Simulation summary

hexagonal Ta6AlSiC4 in P-6m2, no. 187; DFT-PBE; cell volume per atom 13 Å3/atom
InB3N3As in P3m1; GFN1-xTB (tight binding) (remark: without LO-TO splitting); highest Γ-point phonon frequency 1451 cm⁻¹
Ga2AsSb in P3m1; DFT-PBE; formation energy per atom -0.2 eV/atom
KYZr2O6 in P4/mmm; HSE06@PBE; calculated band gap 4.6 eV
B2 TiRu in Pm-3m, no. 221; MACE-MPA-0 (machine-learned potential); shear modulus (VRH average) 101.9 GPa; Young's modulus (Voigt–Reuss–Hill average) 266.7 GPa; C11 418.4 GPa; C12 138.5 GPa; C44 82.27 GPa; Poisson's ratio (Voigt–Reuss–Hill average) 0.308
tetragonal PbSnTe2 in P4/mmm, no. 123, under uniaxial strain of +2.4% in the [001] direction; DFT-PBEsol; cell volume per atom 33 Å3/atom
orthorhombic NbZrTa2Si8 in Amm2, no. 38; optB88-vdW; N(E) within ~0.4 eV of EF 0.415 states/eV per atom
wurtzite ZnS, under uniaxial strain of -1% in the [11-20] direction; DFT (LDA); strain energy Es 0.562 meV atom⁻¹; uniaxial stress (tension positive) -0.961 GPa
trigonal BaSr2Ti3O9 in P-3m1, no. 164, -0.5% equibiaxial strain in (0001); DFT (r2SCAN); conduction-band effective mass 0.61 mₑ
Zn5Sn in R32; DFT-PBE (remark: doubtful: the cells may differ in a second way, such as a distortion that only some of them made, so their differences needn't come from the stated change); N(E) within ~0.2 eV of EF 0.261 states/eV per atom
Sn6Si5C in P3m1; DFT-PBEsol; cell volume per atom 25 Å3/atom
CsBe2BO3F2 in R32; DFT (r2SCAN); calculated band gap 6.7 eV; vs experiment: optical gap 8.23 eV (UV absorption edge)
rhombohedral Zr2CN in R-3m, no. 166, (0001) plane strained biaxially by +1%, remaining dimensions unchanged; DFT-PBEsol; average nearest-neighbor distance ⟨dNN⟩ 2.321 Å; distance from nitrogen to the closest atom in its first coordination shell 2.329 Å; longest N bond length in the first coordination shell 2.329 Å
orthorhombic Ba3ZrNbSnO9 in Amm2, no. 38; DFT-PBE (remark: doubtful); N(E) within ~0.4 eV of EF 0.216 states/eV per atom
c-BN; DFT (LDA); cell volume per atom 6 Å3/atom; vs experiment: volume 5.91 Å³/atom (diffraction)
rhombohedral NaHV2O6 in R3, no. 146; DFT-PBEsol; formation energy per atom -2.0 eV/atom
tetragonal La2S2Te in I4/mmm, no. 139, external pressure of 4 GPa; DFT-PBEsol; hole eff. mass (directional harmonic avg.) 0.315 mₑ
NaAg3I4 in P-43m, +1.5% biaxial strain in the (001) plane, other dimensions held; DFT-PBEsol; calculated band gap 1.7 eV
hexagonal MoReTe4 in P-6m2, no. 187, external pressure of 4 GPa; optB88-vdW; calculated band gap 0.0 eV
cubic AlN in F-43m, no. 216, +1.6% equibiaxial strain in (001); DFT-PBE; static dielectric constant ε0 9; vs experiment: AlN (F-43m): static permittivity 8.07 (film, from the ellipsometric dielectric function)
trigonal MoSiC2 in P3m1, no. 156, under uniaxial strain of -1.5% in the [0001] direction; SCAN; N(E) within ~0.2 eV of EF 0.302 states/eV per atom; Fermi-surface average of vF 3.478 10⁵ m/s
wurtzite CdTe in P63mc, +2.25% shear strain between [0001] and [1-100]; DFT-PBE; average nearest-neighbor distance ⟨dNN⟩ 2.852 Å; distance from tellurium to the closest atom in its first coordination shell 2.851 Å; longest Te bond length in the first coordination shell 2.861 Å
monoclinic CaFeReO6 in Pc, no. 7; DFT (r2SCAN); calculated Eg sampled on the k-grid (possibly larger than the full-zone gap, set to 0 when less than 0.1 eV) 0.74 eV
rhombohedral ordered Ge0.5Si0.5C in R3m, no. 160, -1% equibiaxial strain in (11-20); PET-OMAD-S (machine-learned potential); cell volume per atom 11 Å3/atom
rhombohedral Li3Ni3AgO8 in R-3m, no. 166, external pressure of 15 GPa; RPBE; N(E) within ~0.4 eV of EF 0.500 states/eV per atom; DOS spin polarization near EF 54.28 %; largest single-site spin moment (m_max) 0.614 Bohr magnetons
trigonal TaSi2C3 in P3m1, no. 156, +1% equibiaxial strain in (11-20); DFT-PBE; cell volume per atom 12 Å3/atom
Ag2ZnSnS4 in I-42m, -0.75% biaxial strain in the (110) plane; DFT-PBEsol; cell volume per atom 22 Å3/atom
tetragonal YFe2B2 in I4/mmm, no. 139, -4.5% equibiaxial strain in (100); DFT-PBE; cell volume per atom 11 Å3/atom
NaCl-type CsF; DFT-PBEsol; volumetric mass density 4.804 g cm⁻³; average nearest-neighbor distance ⟨dNN⟩ 2.972 Å; lattice parameter a 5.944 Å; average nearest-neighbor distance at the 6-coordinate F site 2.972 Å; vs experiment: density 4.64 g/cm³ (single crystal), a = 6.01 Å (cF8)
tetragonal ordered Sc0.5In0.5N in P4/mmm, no. 123; LAK; conduction-band effective mass 0.15 mₑ
monoclinic HfSi5N8 in Pm, no. 6, (001) plane strained biaxially by +3.6%, remaining dimensions unchanged; DFT-PBEsol; average nearest-neighbor distance ⟨dNN⟩ 1.786 Å; distance from nitrogen to the closest atom in its first coordination shell 1.713 Å; longest N bond length in the first coordination shell 1.846 Å
tetragonal CuZn4O5 in I-4m2, no. 119; DFT (r2SCAN); N(E) within ~0.2 eV of EF 0.215 states/eV per atom; DOS spin polarization near EF -98.96 %; largest single-site spin moment (m_max) 0.606 Bohr magnetons